Simulation summary

GGA-PBEsol predicts that SrNiRuSi2 in #22 has a volume of 16.8 Å³/atom.
HSE06 hybrid DFT predicts that YFeO3 in #167 (in the LaFeO3 lattice) has a calculated band gap of 2.30 eV. When YFeO3 (Pnma) is measured, the band gap is 2.58 eV (indirect, n-type).
PBEsol0 predicts that HfSnSe3S in #8 (remark: doubtful: it includes the strain energy of another functional's geometry) has an energy of mixing from HfSnS4 and HfSnSe4 in the P3m1 structure of 4.268 meV/atom.
mBEEF predicts that Zr2Si2TeSe in P4mm (+1% biaxial strain in the (110) plane) (remark: doubtful: it relaxed to a cell whose proportions differ from the given one's by over 8%) has a density of states within about 0.2 eV of the Fermi level of 0.238 states/eV per atom, an energy relative to the unstrained cell of 1.009 meV/atom and a mean in-plane stress, positive in tension of 0.860 GPa.
r2SCAN meta-GGA predicts that TiNb3Al4 in #6 has a volume of 16.6 Å³/atom.
r2SCAN+D3(BJ) predicts that Ba3MgO in #221 has a volume of 34.9 Å³/atom.
r2SCAN meta-GGA predicts that Sc2C in #164 (under biaxial strain of -0.5% in the (0001) plane) has a density of states within about 0.2 eV of the Fermi level of 0.760 states/eV per atom, a mean Fermi velocity of 2.218 10⁵ m/s, an energy relative to the unstrained cell of 0.689 meV/atom and a mean in-plane stress, positive in tension of -1.286 GPa.
PBE0+SOC gives In3GaTe2Se2 in R3m (+0.75% shear strain between [1-100] and [11-20]) a calculated smallest direct gap of 0.936 eV.
PET-MAD-S 1.6 (machine-learned potential) predicts that In3B2As4Sb in #160 has a lowest optical phonon at the zone centre (negative if imaginary) of 23.14 cm⁻¹.
optB88-vdW predicts that ordered Hf0.5Zr0.5S1.5Te0.5 in #156 (under biaxial strain of -0.75% in the (0001) plane) has a volume of 24.4 Å³/atom.
r2SCAN+D3(BJ) gives CrIrTe in #63 (under +3.6% shear between [010] and [001]) a lowest optical phonon at the zone centre (negative if imaginary) of 79.54 cm⁻¹.
HSE06 hybrid DFT predicts that Ag5Cu3 in #123 (remark: doubtful: it includes the strain energy of another functional's geometry) has a formation energy of 0.07 eV/atom.
GGA-PBEsol predicts that Ba2MgO2Cl2 in #12 has a transverse speed of sound in a polycrystal of 2.128 km/s and an elastic Debye temperature of 252.1 K.
r2SCAN meta-GGA predicts that MgP4 in #14 (P = 5 GPa) has a longest distance from Mg to its first shell of neighbours of 2.775 Å and a change in volume of -6.561 %.
SevenNet-l3i5 (machine-learned potential) gives K2HfTeO6 in #225 a bulk modulus of 154 GPa.
GGA-PBEsol predicts that face-centered cubic Pd (+1.2% uniaxial deformation along [110]) has a density of states within about 0.2 eV of the Fermi level of 2.199 states/eV per atom, a mean Fermi velocity of 2.972 10⁵ m/s, a Drude plasma energy (mean over directions) of 7.471 eV, a resistivity times mean free path, ρλ (mean over directions) of 4.037 10⁻¹⁶ Ω m², an energy relative to the unstrained cell of 0.938 meV/atom and a uniaxial stress, positive in tension of 1.586 GPa. In the lab, unstrained Pd (Fm-3m) shows a plasma energy of 6.5 eV (crystalline, Drude range up to 0.16 eV, damping 0.16 eV, optical).
GGA-PBEsol gives HgCd3Se4 in P-43m (on the lattice of HgZn3Se4) a calculated band gap of 0.36 eV.
PBEsol+D3(BJ)-ATM gives ScInS2 in #194 (under biaxial strain of -1.5% in the (0001) plane) a lowest optical phonon at the zone centre (negative if imaginary) of 40.85 cm⁻¹.
optPBE-vdW predicts that ordered Hf1.5Zr0.5Sb in #12 has a volume of 22.5 Å³/atom.
r2SCAN meta-GGA gives CsVOBrCl3 in #1 a mean distance from Br to its nearest neighbour of 2.417 Å.
GLLB-SC gives In2AlN3 in P-3m1 (at 3 GPa) a calculated smallest direct gap of 2.246 eV.
HSE06+BSE predicts that Sr2OS in #166 has a refractive index at 589 nm with excitons of 2.269.
GGA-PBEsol predicts that TiAu4 in #87 has a density of states within about 0.4 eV of the Fermi level of 0.736 states/eV per atom.
RPA@r2SCAN predicts that HfWS2Te2 in #156 has a formation energy of -0.73 eV/atom.
PET-OMat-S (machine-learned potential) predicts that W2P in #140 (in the W2B lattice) has a lowest optical phonon at the zone centre (negative if imaginary) of 135.9 cm⁻¹.
HSE06 hybrid DFT gives Rb2MgZnSTe2 in #8 a calculated smallest direct gap of 2.977 eV.
r2SCAN meta-GGA predicts that Ca3NSb in #194 has a lowest optical phonon at the zone centre (negative if imaginary) of 58.31 cm⁻¹.
HSE06 hybrid DFT gives In3Al3As5Sb in #8 a calculated band gap of 1.17 eV.
HSE06 hybrid DFT predicts that ordered GaP0.25As0.75 in #6 (in the Al4PAs3 lattice) has a calculated smallest direct gap of 1.530 eV. In experiments on GaP0.25As0.75 (alloy, F-43m), the band gap is 1.72 eV (film, photoluminescence).
PET-OMAD-S (machine-learned potential) gives Y4Cu4O4SSe3 in #99 a lowest optical phonon at the zone centre (negative if imaginary) of 55.73 cm⁻¹.
r2SCAN meta-GGA gives Al3P2As in P3m1 (at 1 GPa) a lowest optical phonon at the zone centre (negative if imaginary) of 83.03 cm⁻¹, a mean lattice thermal conductivity at 300 K of 60.90 W/(m K), a lattice thermal conductivity across the c axis at 300 K of 69.53 W/(m K), a lattice thermal conductivity along the c axis at 300 K of 43.65 W/(m K) and a mean lattice thermal conductivity at 300 K with a single isotope of each element of 60.90 W/(m K).
r2SCAN+rVV10 predicts that MgLuNi2P2 in #164 has a density of states within about 0.2 eV of the Fermi level of 0.373 states/eV per atom.